{"formula": "MgCd2ZnTe4", "sg": "Cm", "case": "(010) surface, 4.6 Å film", "xc": "DFT (PBE)", "electron affinity [eV]": 3.33}
{"formula": "Y₂Sc₂InN₅", "sg": "No. 166", "xc": "DFT-LDA", "remark": "doubtful: it includes the strain energy of another functional's geometry", "formation energy [eV per atom]": -1.78}
{"formula": "TaWS₂Se₂", "sg": "No. 187", "case": "neutral Liᵢ, supercell of 24 atoms", "xc": "PBE+D3(BJ)", "density of states within about 0.4 eV of the Fermi level [states/eV per atom]": 0.327}
{"formula": "WMoO₆", "sg": "No. 99", "case": "vanadium-for-Mo substitution, site fraction 1/4", "xc": "DFT (PBE)", "remark": "doubtful", "net spin moment of the cell [μB]": 0.108, "largest spin moment on one atom [μB]": 0.007}
{"formula": "La₂WO₆", "sg": "No. 148", "case": "(112̄0) slab, thickness t = 9.6 Å", "xc": "HSE06@PBE", "ionization potential [eV]": 6.99}
{"formula": "alpha-tin", "case": "(1 1 1) slab, H-passivated thin film, t = 18.8 Å", "xc": "SevenNet-0 (machine-learned potential)", "surface energy relative to the bulk and H2 molecules [J/m²]": 0.297}
{"formula": "Sn₄TeS₃Se₄", "sg": "No. 156", "case": "nanosheet, layer count 1", "xc": "optB86b-vdW", "hole mass (harmonic mean over directions) [m_e]": 0.428}
{"formula": "BaAl2Si2O8", "sg": "P-3", "case": "Sn substituting for Si, 1 in 6", "xc": "DFT (PBE)", "remark": "doubtful: it includes the strain energy of another functional's geometry", "substitution energy [eV]": 5.27}
{"formula": "InGaN₂", "sg": "No. 31", "case": "(1 0 0) slab, thickness t = 8.5 Å", "xc": "DFT (PBEsol)", "ionization potential [eV]": 5.52}
{"formula": "KInTe₂", "sg": "No. 140", "case": "neutral K_In, supercell of 32 atoms", "xc": "DFT (r2SCAN)", "net spin moment of the cell [μB]": 1.997, "largest spin moment on one atom [μB]": 0.176}
{"formula": "B₅AlSb₆", "sg": "No. 156", "xc": "DFT (PBEsol)", "lattice constant a [Å]": 7.517, "lattice constant c [Å]": 18.98}
{"formula": "Cd2TeSe", "sg": "P-4m2", "case": "V substituting for Cd, 1 in 16", "xc": "r2SCAN+rVV10", "substitution energy [eV]": 0.53}
{"formula": "Sb2SSeI2", "sg": "P21/m", "case": "neutral Se-on-S antisite, 24-atom cell, from the pure elements", "xc": "PET-MAD-S 1.6+D3(BJ) (machine-learned potential)", "formation energy [eV]": 0.19}
{"formula": "gallium phosphide", "sg": "No. 166", "xc": "DFT (PBE)", "volume [Å³ per atom]": 21.0, "expt.": "GaP (F-43m): volume 20.24 Å³/atom (diffraction)"}
{"formula": "CaNi₂O₄", "sg": "No. 88", "xc": "DFT (PBE)", "formation energy [eV per atom]": -1.39}
{"formula": "rock-salt LaTe", "sg": "Fm-3m", "case": "I substituting for Te, 1 in 16", "xc": "rSCAN", "remark": "doubtful: it includes the strain energy of another functional's geometry", "substitution energy [eV]": 1.18}